Computed values

crystal	space group	system	theory	remark	result	experiment
tetragonal Mn₄Pt	I4/m, no. 87	-	PET-OMat-S (machine-learned potential)	not the ground state	elastic stiffness c44 113.7 GPa; highest Γ-point phonon frequency of the simulation cell 239.2 cm^-1; polycrystalline Poisson's ratio ν (Hill average) 0.337; longitudinal wave velocity of the polycrystalline aggregate 5.307 km s⁻¹; polycrystalline transverse sound velocity 2.629 km s⁻¹; Debye temperature from elastic constants 375.5 K	-
NdCo2Cd	Pmma	-	PET-OMat-S (machine-learned potential)	-	B0 78 GPa	-
trigonal AlAuS₂	P3m1, no. 156	-	AFQMC	-	cohesive energy per atom 4.013 eV/atom	-
orthorhombic Hf₂IrPdSi₂	Pmc2₁, no. 26	1 + 1 superlattice	HSE	-	atomic volume 15.8 Å³ per atom	-
rhombohedral Pt₃Zn₂	R3̄m, no. 166	-	SevenNet-0 (machine-learned potential)	-	atomic volume 15.1 Å³ per atom	-
monoclinic Nb₅Ta₂V₅	P2/c, no. 13	2 + 2 superlattice	GGA-PBEsol	-	D(E) averaged from about 0.4 eV below to about 0.4 eV above EF 1.371 states/eV per atom	-
trigonal ordered Mg₀.₅Zn₀.₅S	P3m1, no. 156	3 + 3 superlattice	GGA-PBEsol	-	Debye temperature from elastic constants 335.1 K	-
tetragonal FeTa₂W	P4/mmm, no. 123	-	HSE12s	-	net magnetic moment μ 0.35 μB per atom	-
monoclinic BiCl₂O₄PbSbSn	Cm, no. 8	2 + 2 superlattice	r²SCAN	-	average distance d_avg from Sb to the 4 nearest atoms 2.108 angstrom; average distance d_avg from Bi to the 4 nearest atoms 2.263 angstrom	-
tetragonal GePtSiSnSr	P4mm, no. 99	1 + 1 superlattice	r²SCAN	-	E_form -0.64 eV/atom	-
Zr2Ti2IrCu	Pmm2	2 + 2 superlattice	GGA-PBEsol	-	D(E) averaged from about 0.4 eV below to about 0.4 eV above EF 0.840 states/eV per atom	-
B2 LiMg	-	-	HSE	-	calculated energy band gap 0.00 eV	-
AuInGeSe2S2	C2	3 + 3 superlattice	HSE	-	calculated energy band gap 1.59 eV	-
C15 Co₂Ti	-	-	MS2	-	D(E) averaged from about 0.4 eV below to about 0.4 eV above EF 1.296 states/eV per atom	-
hexagonal NiY	P6₃/mmc, no. 194	-	GGA-PBEsol	-	D(E) averaged from about 0.4 eV below to about 0.4 eV above EF 0.651 states/eV per atom	-
galena (PbS)	Fm-3m	-	DFT-LDA	-	atomic volume 24.9 Å³ per atom	volume = 26.15 Å³/atom (diffraction)